Computed values

crystal, symmetry, system, functional, result, measured
Ga2Al4O9, "C2/c, no. 15", "temperature: 300, bands: hse06, carriers: holes, doping: 19", "AMSET (r2SCAN's bands fitted to HSE06's, with spin-orbit coupling)", "S (AMSET, p = 10¹⁹ cm⁻³, T = 300 K) 393 μV/K; p-type PF_max (AMSET, 300 K) 20.8 μW/(cm K²); ZT_max (p-type, T = 300 K, κ_ph assumed) 0.35", -
RbCaSb, "P4/nmm, no. 129", -, DD-r2SCANH with spin-orbit coupling, "bandgap difference (lowest direct − fundamental, DD-r2SCANH) 0.05 eV", -
AcTe3S, "P21/m, no. 11", -, r2SCAN+rVV10, hyperbolic bandwidth 2.20 eV; chroma 4; CIE 1976 lightness (L*) 77; CIE a* 0.00; CIELAB yellow-blue coordinate b* 4; lowest plasma energy E_p over electric-field directions 0.12 eV, -
Sn(NH3)2Br2, Imm2, -, HSE, calculated band-gap energy 2.92 eV, -
RbCaAg2Te4, "I4mm, no. 107", -, anisotropic Eliashberg theory in PBEsol, anisotropic Eliashberg T_c 3.2 K, -
glaserite-type rubidium lutetium double phosphate, -, -, r²SCAN, static dielectric constant κ 10.6, -
ThRh4Si6, P-6m2, -, r²SCAN, mean atomic volume 15.1 A^3/atom, -
lead tetrafluorostannate, "Aem2, no. 39", -, a switching path (energies and Berry phases in r2SCAN+rVV10), ideal switching field 1.5 MV/cm, -
LiSmSe2, "R-3m, no. 166", -, r2SCAN+rVV10, density 5.48 g cm⁻³; E_compound − E_competing phases -18 meV/atom, -
Na2LiGa3Te6, "I-42d, no. 122", -, DD-r2SCANH with spin-orbit coupling, "bandgap difference (lowest direct − fundamental, DD-r2SCANH) 0.00 eV", -
Ra2YSbO6, "Fm-3m, no. 225", -, r2SCAN+rVV10, mean atomic volume 15.3 A^3/atom, -
CsHfIO6, P4122, -, r2SCAN+rVV10, E_f -1.86 eV per atom, -
TlPaOCl4, C2/m, -, r2SCAN+rVV10, density 5.34 g cm⁻³; E_compound − E_competing phases -28 meV/atom; atomization energy per atom 4.73 eV per atom, -
CaIn5N2, R-3m, -, "r2SCAN+rVV10, from the Fermi surface", average Drude plasma frequency 4.36 eV, -
Y6Se5, "C2/m, no. 12", -, "r2SCAN, for the best-conducting or the mean polarisation", lowest plasmon energy for the most conductive or the average polarisation 12.39 eV, -
GeIr2Se2S, "P21, no. 4", -, r2SCAN+rVV10, calculated band-gap energy 0.00 eV, -
LiCu, "Pm-3m, no. 221", -, r²SCAN, density 4.72 g cm⁻³; atomization energy per atom 2.64 eV per atom; total density of states (TDOS) at E_F 0.293 per eV per atom, -
gallium, "Fm-3m, no. 225", nonmagnetic calculation, r²SCAN, mean atomic volume 17.8 A^3/atom, "Ga (Cmcm): volume = 18.68 Å³/atom (257 K, diffraction)"
LiMgPt2Sb2, "P-4m2, no. 115", -, r²SCAN, density 9.14 g cm⁻³; atomization energy per atom 4.01 eV per atom; total density of states (TDOS) at E_F 0.47 per eV per atom, -
NiAs-type titanium arsenide, -, -, r²SCAN, density 5.76 g cm⁻³; E_compound − E_competing phases 8 meV/atom; total density of states (TDOS) at E_F 0.82 per eV per atom, -
NaTbMo2O8, "I-4, no. 82", -, r²SCAN, density 5.49 g cm⁻³, -
RhTaO4, "P-421m, no. 113", -, r2SCAN+rVV10, mean atomic volume 11.1 A^3/atom, -
Na2LiAlF6, R3, -, r2SCAN+rVV10, static dielectric constant κ 5.0, -
Ca4Ti3GeO12, "P21/c, no. 14", -, r²SCAN, E_f -3.21 eV per atom, -